Computed values

Within HSE, lutetium sulfide (LuS₂) (P2₁/c, no. 14) is found to have a calculated lowest direct bandgap of 2.24 eV.
In experiments on GaN (hexagonal, P63mc), the density is 6.1 g/cm³ (293 K). In experiments on GaN (wurtzite, P63mc), the band gap is 3.44 eV (300 K) and the band gap is 3.4 eV (at Γ). 4H-gallium nitride was studied in HSE, where its calculated lowest direct bandgap equals 3.10 eV, its bandgap calculated with spin–orbit coupling (SOC) equals 3.09 eV, its theoretical density equals 6.11 g/cc and its E_compound − E_competing phases equals -550 meV per atom.
SbS₂ (C2/m, no. 12) was studied in r2SCAN+rVV10, where its calculated lowest direct bandgap equals 1.64 eV.
Within r2SCANh, Ag2NiTeO6 (R3) is found to have a calculated lowest direct bandgap of 2.03 eV, a theoretical density of 6.74 g/cc and an E_compound − E_competing phases of 48 meV per atom.
Experimentally, HgS (α (cinnabar), P3121) has a band gap of 2.03 eV (298 K, direct). Within HSE, mercury sulfide (C2/c, no. 15) is found to have a calculated lowest direct bandgap of 2.29 eV.
KLuMg6Se2S6 (R-3m) was studied in HSE, where its calculated lowest direct bandgap equals 2.92 eV, its theoretical density equals 3.06 g/cc and its E_compound − E_competing phases equals 41 meV per atom.
Within HSE, bismuth copper tin selenide (BiCuSn₃Se₅) (P3m1, no. 156) is found to have a calculated lowest direct bandgap of 0.11 eV.
Li₅Sr₂Mg₂O₂F₉ (P2₁/m, no. 11) was studied in r²SCAN, where its calculated lowest direct bandgap equals 4.53 eV.
Within HSE, Zn₈Si₁₈O₄₁(BO₃)₂ (C2, no. 5) is found to have a calculated lowest direct bandgap of 5.87 eV.
Rb₂I₄O₁₁ (P1, no. 1) was studied in HSE, where its calculated lowest direct bandgap equals 4.39 eV, its bandgap calculated with spin–orbit coupling (SOC) equals 4.33 eV, its theoretical density equals 4.32 g/cc and its E_compound − E_competing phases equals -2 meV per atom.
HgGe3Si4As2 (P-3m1) was studied in r2SCAN+rVV10, where its calculated lowest direct bandgap equals 0.55 eV.
Within HSE, Ag₂BeGeTe₄ (I4̄, no. 82) is found to have a calculated lowest direct bandgap of 1.16 eV.
Re4Os4Ge13 (C2/c) was studied in HSE, where its calculated lowest direct bandgap equals 1.03 eV.
Within HSE, CeThON₂ (P3m1, no. 156) is found to have a calculated lowest direct bandgap of 2.41 eV.
calcium bismuth oxide (Ca₃Bi₂O₈) (I4₁/a, no. 88) was studied in HSE, where its calculated lowest direct bandgap equals 2.19 eV.
Within r²SCAN, manganese titanium oxide (Mn₅Ti₄O₁₈) (P1̄, no. 2) is found to have a calculated lowest direct bandgap of 1.75 eV.
As measured, MgO (Fm-3m) has a band gap of 7.7 eV (direct, optical). As measured, MgO (periclase, Fm-3m) has a density of 3.58 g/cm³ (298 K). Within HSE, B3 magnesium oxide is found to have a calculated lowest direct bandgap of 5.27 eV and a theoretical density of 2.82 g/cc.
When SiO2 (P42/mnm) is measured, the optical gap is 8.75 eV (single crystal, 290 K, optical absorption threshold). silica (C2, no. 5) was studied in HSE, where its calculated lowest direct bandgap equals 7.55 eV.
Within HSE, Na₄(CN)₂(CN₂) (I4̄2d, no. 122) is found to have a calculated lowest direct bandgap of 4.93 eV.
Within HSE, NdDyBiO₄Cl (P4mm, no. 99) (remark: 4f levels left out) is found to have a calculated lowest direct bandgap of 3.34 eV.
Ag2NOF7 (P1) was studied in HSE, where its calculated lowest direct bandgap equals 3.43 eV.
Within HSE06+D3, BiSbS₃ (Pnma, no. 62) is found to have a calculated lowest direct bandgap of 1.77 eV, a theoretical density of 6.08 g/cc and an E_compound − E_competing phases of 5 meV per atom.
TaNb₂TeIBr₃Cl₃ (Cm, no. 8) was studied in r2SCAN+rVV10, where its calculated lowest direct bandgap equals 0.83 eV.
Within HSE, Pb₄Sn₂TaSbO₁₃ (P2₁, no. 4) is found to have a calculated lowest direct bandgap of 2.56 eV.
K₂HgZn₂GeTe₆ (C2/c, no. 15) was studied in HSE, where its calculated lowest direct bandgap equals 0.95 eV.
titanium orthosilicate (I4₁/amd, no. 141) (without spin polarization) was studied in r²SCAN, where its calculated lowest direct bandgap equals 3.18 eV.
Within r²SCAN, zirconium tin oxide (ZrSn₂O₆) (Pnnm, no. 58) is found to have a calculated lowest direct bandgap of 2.56 eV.
HgH₂PO₄ (P2₁/c, no. 14) was studied in HSE, where its calculated lowest direct bandgap equals 4.55 eV and its bandgap calculated with spin–orbit coupling (SOC) equals 4.57 eV.
Within HSE, Be₅Ge₂N₆ (C222, no. 21) is found to have a calculated lowest direct bandgap of 4.60 eV, a theoretical density of 4.33 g/cc and an E_compound − E_competing phases of 44 meV per atom.
Within HSE, MgPtO3 (C2/m) is found to have a calculated lowest direct bandgap of 3.66 eV.
When Zn2TiO4 (cubic inverse spinel, Fd-3m) is measured, the optical gap is 3.44 eV (direct Tauc plot, phase assigned within multiphase powder, diffuse reflectance Tauc plot). When Zn2TiO4 (spinel, Fd-3m) is measured, the density is 5.12 g/cm³. zinc orthotitanate (Imma, no. 74) was studied in r2SCANh, where its calculated lowest direct bandgap equals 3.05 eV, its theoretical density equals 5.37 g/cc and its E_compound − E_competing phases equals 30 meV per atom.
cesium bismuth telluride (Cs₃BiTe₃) (P2₁3, no. 198) was studied in HSE, where its calculated lowest direct bandgap equals 2.22 eV and its bandgap calculated with spin–orbit coupling (SOC) equals 1.82 eV.